Task: estimate the DFT-PBE result for zinc-blende indium antimonide [No. 216].
Answer: V/N 36.9 Å3/atom
In experiments on it, the volume is 33.85 Å³/atom (diffraction).

Q: What does PBE+D3(BJ) give for orthorhombic TiF₂Cl₂ [No. 65]?
A: The V/N is 23.0 Å3/atom.

Task: estimate the DFT-PBE result for InGaAl2Se6 [R3].
Answer: V/N 22.8 Å3/atom

Q: What does WC give for rhombohedral PbSnSTe [No. 160]?
A: The V/N is 28.8 Å3/atom.

Task: estimate the DFT (LDA) result for orthorhombic lead(II) oxide [No. 31] (remark: doubtful).
Answer: V/N 17.6 Å3/atom
In the lab, PbO (P4/nmm) shows a volume of 19.83 Å³/atom (295 K, diffraction).

Task: estimate the PET-MAD-S 1.6 (machine-learned potential) result for YSc3Al2N6 [Pm].
Answer: V/N 11.6 Å3/atom

Q: What does DFT-PBEsol give for tetragonal CdHgTe₂ [No. 115]?
A: The V/N is 34.4 Å3/atom.

Task: estimate the PET-OMAD-S (machine-learned potential) result for MoReS2Te2 [Imm2].
Answer: V/N 21.4 Å3/atom

Task: estimate the PBE+D3 result for rhombohedral bismuth sulfide [No. 166].
Answer: V/N 26.1 Å3/atom
When Bi2S3 (Pnma) is measured, the volume is 24.91 Å³/atom (diffraction).

Task: estimate the DFT-PBEsol result for HfWO5 [Pm].
Answer: V/N 13.6 Å3/atom

Task: estimate the DFT-PBE result for tetragonal HfZrSi₂O₈ [No. 119].
Answer: V/N 11.1 Å3/atom

Q: What does MACE-MPA-0 (machine-learned potential) give for Ge3Sn2SiN8 [Pm]?
A: The V/N is 13.7 Å3/atom.

Q: What does MACE-MPA-0 (machine-learned potential) give for monoclinic InAlGa₂As₃Sb [No. 8]?
A: The V/N is 26.5 Å3/atom.

Q: What does DFT-PBEsol give for triclinic SrCaMg₂O₈ [No. 2]?
A: The V/N is 11.4 Å3/atom.

Task: estimate the PET-OMAD-S (machine-learned potential) result for hexagonal V₂WTa₃C₆ [No. 174].
Answer: V/N 10.9 Å3/atom

Task: estimate the MACE-MPA-0 (machine-learned potential) result for Sr3CaMg8 [P3m1].
Answer: V/N 30.7 Å3/atom

Task: estimate the GFN1-xTB (tight binding) result for InGaAl3As5 [Cm].
Answer: V/N 22.8 Å3/atom

Q: What does DFT-PBEsol give for hexagonal Zr₃Cu₃PdSi₂ [No. 189]?
A: The V/N is 15.6 Å3/atom.

Q: What does DFT-PBEsol give for hexagonal zirconium monogermanide [No. 194]?
A: The V/N is 20.8 Å3/atom.

Task: estimate the DFT-PBEsol result for NbW2SiGe5 [Cm].
Answer: V/N 15.0 Å3/atom

Task: estimate the PET-OMAD-S (machine-learned potential) result for hexagonal TiNbAlC [No. 187].
Answer: V/N 13.9 Å3/atom

Q: What does PET-OMat-S+D3(BJ) (machine-learned potential) give for monoclinic BiSb₃Se₃Te₃ [No. 6]?
A: The V/N is 29.5 Å3/atom.

Q: What does DFT (LDA) give for monoclinic Sn₃S₂Se₄ [No. 8]?
A: The V/N is 23.6 Å3/atom.

Task: estimate the DFT (LDA) result for GeBi2Te4 [R3m].
Answer: V/N 31.0 Å3/atom
In experiments on GeBi2Te4 (R-3m), the volume is 29.61 Å³/atom (diffraction).

Q: What does PET-MAD-S 1.6 (machine-learned potential) give for monoclinic Pd₃PtGeSi₃ [No. 6]?
A: The V/N is 15.2 Å3/atom.

Task: estimate the DFT-PBE result for orthorhombic MgTi₂O₄ [No. 63].
Answer: V/N 10.0 Å3/atom

Q: What does PBE+D3(BJ) give for rhombohedral BiSbTe₃ [No. 160]?
A: The V/N is 32.3 Å3/atom.

Q: What does EAM (force field) give for monoclinic FeCo₂Pd₂ [No. 12]?
A: The V/N is 12.8 Å3/atom.

Task: estimate the EAM (force field) result for bcc tungsten.
Answer: V/N 15.8 Å3/atom
In the lab, it shows a volume of 15.85 Å³/atom (298 K, diffraction).

Q: What does DFT-PBEsol give for tetragonal PNbS₄ [No. 82]?
A: The V/N is 24.6 Å3/atom.

Q: What does DFT-PBEsol give for HfZr2Ni3Al3 [Amm2]?
A: The V/N is 15.5 Å3/atom.

Q: What does DFT-PBE give for rhombohedral scandium aluminate [No. 161]?
A: The V/N is 10.0 Å3/atom.
When ScAlO3 (Pnma) is measured, the volume is 9.30 Å³/atom (283 K, diffraction).